Calculated properties

| crystal | symmetry | system | method | remark | result | experimental value |
|---|---|---|---|---|---|---|
| Y3FeO6 | R3 | - | HSE06 | - | calculated band-gap energy 4.14 eV | - |
| monoclinic CrMn2Na3O6 | C2/m | - | r2SCAN+U+rVV10 | - | net magnetic moment μ 0.00 Bohr magnetons per atom | - |
| CsMnCl4 | P4/mbm | transition: Néel | PBE force theorem, mean field | - | Néel temperature in the mean-field approximation (force theorem) 310 K | - |
| trigonal Fe7Ir8 | P-3m1 | - | r2SCAN | - | calculated band-gap energy 0.00 eV | - |
| BiPt3Se5 | P31m | - | r2SCAN | - | Se-p fraction of N(EF) 58 % | - |
| tetragonal Al2Ir2Th | P4/nmm | - | r2SCAN | - | bulk modulus B 162 GPa | - |
| trigonal AsAt3Cd3 | P3m1 | - | r2SCAN+rVV10 | - | D_calc 6.86 g/cm³; E_compound − E_competing phases 34 meV/atom; DOS at the Fermi level 0.03 per eV per atom | - |
| rhombohedral CdF4Hg2 | R-3m | - | PBE | - | D_calc 7.54 g/cm³; E_compound − E_competing phases 36 meV/atom; energy of cohesion 2.40 eV/atom | - |
| hexagonal B2Co3Hf | P6/mmm | compare: mixture | PBE | - | equilibrium volume V0 (GGA-PBE) 10.25 Å3/atom; ΔEf (PBE) -0.578 eV/atom | volume = 10.27 Å³/atom (diffraction) |
| orthorhombic CuHgPS4 | Pna2_1 | - | r2SCAN+rVV10 | - | net magnetic moment μ 0.00 Bohr magnetons per atom | - |
| CuUO4 | P21/c | - | r2SCAN+U | - | ΔEf -2.37 eV/atom | - |
| triclinic F11Ho3Li2 | P1 | - | HSE06 | 4f levels left out | calculated band-gap energy 9.31 eV | - |
| monoclinic IrSSn | P2_1/c | - | r2SCAN+rVV10 | - | net magnetic moment μ 0.00 Bohr magnetons per atom | - |
| defect chalcopyrite mercury thiogallate | - | - | PBE | - | ΔEf -0.55 eV/atom | - |
| hexagonal Co3Rh2Y | P6/mmm | - | PBE | - | net magnetic moment μ 1.01 Bohr magnetons per atom | - |
| monoclinic Li2HfO3 (lithium hafnate) | C2/m | - | PBE | - | net magnetic moment μ 0.00 Bohr magnetons per atom | - |